{"formula": "ordered Ga0.5Al0.5P", "sg": "No. 115", "case": "+1% biaxial strain in the (001) plane", "xc": "GFN1-xTB (tight binding)", "atomic volume [Å³ per atom]": 22.1}
{"formula": "BaCaZr2O6", "sg": "No. 44", "xc": "SevenNet-l3i5+D3(BJ) (machine-learned potential)", "atomic volume [Å³ per atom]": 14.2}
{"formula": "CdAu2Al", "sg": "P4/mmm", "xc": "PBEsol", "atomic volume [Å³ per atom]": 17.3}
{"formula": "lead metatantalate", "sg": "No. 12", "xc": "PBEsol", "atomic volume [Å³ per atom]": 14.7}
{"formula": "CuSc2O", "sg": "No. 160", "case": "+3% biaxial strain in the (0001) plane", "xc": "r²SCAN-L", "atomic volume [Å³ per atom]": 15.2}
{"formula": "CuAl3P2Se2", "sg": "P-4m2", "xc": "r²SCAN+D3(BJ)-ATM", "atomic volume [Å³ per atom]": 20.8}
{"formula": "As5P3", "sg": "No. 156", "case": "+1% uniaxial strain along [11-20]", "xc": "rVV10", "atomic volume [Å³ per atom]": 24.3}
{"formula": "β-Bi2Pd", "xc": "r²SCAN-L", "atomic volume [Å³ per atom]": 25.5, "measured": "volume 24.46 Å³/atom (diffraction)"}
{"formula": "Ga3AlAs2Sb2", "sg": "No. 160", "case": "+1% uniaxial strain along [1-100]", "xc": "MACE-MPA-0 (machine-learned potential)", "atomic volume [Å³ per atom]": 26.9}
{"formula": "Cd3ZnS3Te", "sg": "No. 156", "xc": "optB88-vdW", "atomic volume [Å³ per atom]": 27.2}
{"formula": "Ca2Ge4As3P", "sg": "No. 6", "xc": "rVV10", "atomic volume [Å³ per atom]": 23.4}
{"formula": "BaBiO2Cl", "sg": "No. 63", "xc": "LDA", "atomic volume [Å³ per atom]": 20.5}
{"formula": "GeSi5", "sg": "No. 156", "case": "at 1.5 GPa", "xc": "HSE06", "atomic volume [Å³ per atom]": 20.1}
{"formula": "Cu4SnPbTe6", "sg": "No. 8", "xc": "PBEsol", "atomic volume [Å³ per atom]": 28.4}
{"formula": "NbVO5", "sg": "No. 31", "case": "+1.6% biaxial strain in the (001) plane", "xc": "PET-MAD-S 1.6 (machine-learned potential)", "atomic volume [Å³ per atom]": 13.4}
{"formula": "GaAl2N3", "sg": "No. 139", "xc": "r²SCANh", "atomic volume [Å³ per atom]": 8.6}
{"formula": "Ta2CB", "sg": "No. 187", "xc": "r²SCAN+D3(BJ)", "atomic volume [Å³ per atom]": 13.5}
{"formula": "InAl4As4Sb", "sg": "I-4m2", "xc": "LAK", "atomic volume [Å³ per atom]": 26.1}
{"formula": "TiAg2Sb", "sg": "No. 123", "xc": "HISS", "atomic volume [Å³ per atom]": 18.4}
{"formula": "ordered CdSe0.75Te0.25", "sg": "No. 47", "xc": "r2SCAN", "atomic volume [Å³ per atom]": 24.3}
{"formula": "AuAl2S3I", "sg": "No. 8", "xc": "r2SCAN", "atomic volume [Å³ per atom]": 24.2}
{"formula": "La2ZnGe", "sg": "No. 225", "xc": "PBEsol", "atomic volume [Å³ per atom]": 25.0}
{"formula": "RhNi2Zn3", "sg": "No. 123", "xc": "MACE-MPA-0 (machine-learned potential)", "atomic volume [Å³ per atom]": 12.7}
{"formula": "fluorite cadmium(II) fluoride", "xc": "HISS+SOC", "atomic volume [Å³ per atom]": 13.0, "measured": "volume 13.03 Å³/atom (diffraction)"}
{"formula": "TiNb2WP4", "sg": "No. 25", "xc": "r2SCAN", "atomic volume [Å³ per atom]": 15.4}
{"formula": "yuanjiangite (AuSn)", "case": "+1.2% biaxial strain in the (0001) plane", "xc": "r²SCAN+D3(BJ)", "atomic volume [Å³ per atom]": 22.8, "measured": "unstrained AuSn (P63/mmc): volume 22.35 Å³/atom (diffraction)"}
{"formula": "La2Au", "sg": "No. 166", "xc": "r2SCAN", "atomic volume [Å³ per atom]": 33.1}
{"formula": "MoPt5", "sg": "No. 189", "xc": "PET-OMAD-S (machine-learned potential)", "atomic volume [Å³ per atom]": 14.9}
{"formula": "Pd2Ga3", "sg": "No. 164", "xc": "HSE12s", "atomic volume [Å³ per atom]": 16.2}
{"formula": "InCuS2", "sg": "P3m1", "xc": "LDA", "atomic volume [Å³ per atom]": 18.3, "measured": "InCuS2 (I-42d): volume 21.04 Å³/atom (diffraction)"}
{"formula": "Nb3MoS8", "sg": "No. 160", "xc": "rVV10", "atomic volume [Å³ per atom]": 19.5}
{"formula": "TaW2MoN4", "sg": "No. 25", "xc": "SCAN", "atomic volume [Å³ per atom]": 10.2}